Computed values

Q: What does EAM (force field) give for Mg2ZrCu [P4/mmm]?
A: The volume is 19.2 Å³/atom.

Task: estimate the LDA result for MnFeZn4 [P4/mmm].
Answer: volume 12.2 Å³/atom

Task: estimate the PBEsol result for Ga5Al3As8 [R3m].
Answer: volume 22.7 Å³/atom

Q: What does r2SCAN give for SrNi2As2 [I4/mmm] (biaxially strained by +3% in the (100) plane)?
A: The volume is 19.0 Å³/atom.

Task: estimate the r2SCAN result for ZrSi2Ge3 [P3m1].
Answer: volume 23.7 Å³/atom

Q: What does PET-OMat-S (machine-learned potential) give for Ga2Al3As5 [Cm] (pressurized to 1 GPa)?
A: The volume is 23.3 Å³/atom.

Task: estimate the PBEsol result for MnAlSi [P4/nmm].
Answer: volume 13.6 Å³/atom

Task: estimate the revTPSS result for B3P2Sb [P3m1] (biaxially strained by +1.5% in the (0001) plane).
Answer: volume 14.0 Å³/atom

Q: What does SOGGA give for Pb2ZrNbO6 [R3m]?
A: The volume is 13.7 Å³/atom.

Q: What does PET-OMAD-S (machine-learned potential) give for stannite Cu2ZnGeSe4 [I-42m]?
A: The volume is 21.4 Å³/atom.
Measurements on it find a volume of 21.73 Å³/atom (diffraction).

Task: estimate the TM result for TiAl [Pmma].
Answer: volume 15.9 Å³/atom

Task: estimate the HSE06 result for Ca2AuAs [Fm-3m].
Answer: volume 24.0 Å³/atom

Q: What does r2SCAN give for SiO2 [P6322] (+0.8% uniaxial strain parallel to [0001])?
A: The volume is 15.7 Å³/atom.
When unstrained SiO2 (P3221) is measured, the volume is 12.56 Å³/atom (298 K, diffraction).

Q: What does PBEsol give for Sc3In2AlN6 [Amm2]?
A: The volume is 11.3 Å³/atom.

Task: estimate the MACE-MPA-0 (machine-learned potential) result for NiAlIn [F-43m].
Answer: volume 17.7 Å³/atom

Task: estimate the PBEsol result for MoSn2 [I4/mcm].
Answer: volume 20.3 Å³/atom